Computed values

At the r²SCAN level, Ag₂GaBO₄ in P1̄ shows a volume per atom of 11.8 A^3/atom.
At the r²SCAN level, TlNbF₆ in Fm3̄m shows a magnetic moment per atom of 0.00 μB per atom.
At the r²SCAN level, LaGaWO6 in P2/c shows a calculated Eg of 3.44 eV.
According to r²SCAN, TiVMn₃Sn in P3m1 has a ΔHf of -0.20 eV atom⁻¹.
In the lab, SbAs (R-3m) shows a volume of 25.35 Å³/atom (diffraction). At the r²SCAN level, SbAs in P2/m shows a volume per atom of 27.9 A^3/atom.
According to r²SCAN, Mn₈Ni₆ZnGaSb₈ in F4̄3m has a volumetric mass density of 7.22 g/cm^3, a formation energy with respect to competing phases of 77 meV/atom, a cohesive energy of the solid of 3.53 eV atom⁻¹ and a N(EF) of 0.19 per eV per atom.
At the G0W0 from r2SCAN (with r2SCAN's spin-orbit coupling added) level, Ga2TeSe in Cm shows a calculated min. direct gap (G0W0, incl. SOC) of 1.52 eV and a calculated energy of the minimum direct gap above Eg in G₀W₀ with SO coupling of 0.00 eV.
At the r2SCAN+U level, Mg₂Fe₃SbO₉ in P6₃/mcm shows a ΔHf of -2.04 eV atom⁻¹.